ZrMnSi2 (space group Immm) was studied in r2SCAN meta-GGA, where its volume equals 14.8 Å³ per atom. In experiments on it, the volume is 14.72 Å³/atom (diffraction).
Within r2SCAN meta-GGA, ZrNb2AlC2 (space group P63/mmc) is found to have a volume of 14.1 Å³ per atom.
Ho2Rh5B4 (space group Fmmm, no. 69) was studied in r2SCAN+rVV10, where its volume equals 13.3 Å³ per atom.
Within r2SCAN meta-GGA, L10 MnPd (space group P4/mmm) is found to have a volume of 14.7 Å³ per atom. When it is measured, the volume is 14.84 Å³/atom (diffraction).
Within r2SCAN meta-GGA, ordered Sc4.5Al1.5N (space group P-3m1, no. 164) is found to have a volume of 18.5 Å³ per atom.
Within r2SCAN meta-GGA, In8Se (space group I4/mmm) is found to have a volume of 26.5 Å³ per atom.
Within r2SCAN meta-GGA, Cs6KPt (space group C2/c, no. 15) is found to have a volume of 90.7 Å³ per atom.
TiW (space group Cmmm, no. 65) was studied in r2SCAN meta-GGA, where its volume equals 16.0 Å³ per atom.